DFT results

At the rVV10 level, C$_{18}$H$_{10}$Br$_{2}$N$_{2}$O$_{4}$ in No. 14 shows a volume of 11 Å³/atom. Measurements on it find a volume of 11.87 Å³/atom (293 K, diffraction).
According to MACE-MPA-0 (machine-learned potential), Mg$_{2}$RuH$_{6}$ in No. 225 (+2% uniaxial strain parallel to [111]) has a volume of 8 Å³/atom.
According to PBEsol+D3(BJ), zinc germanium nitride in No. 160 has a volume of 11 Å³/atom. Measurements on ZnGeN2 (Pna21) find a volume of 11.40 Å³/atom (diffraction).
At the GGA-PBEsol level, IrCo$_{3}$ in No. 221 shows a volume of 11 Å³/atom.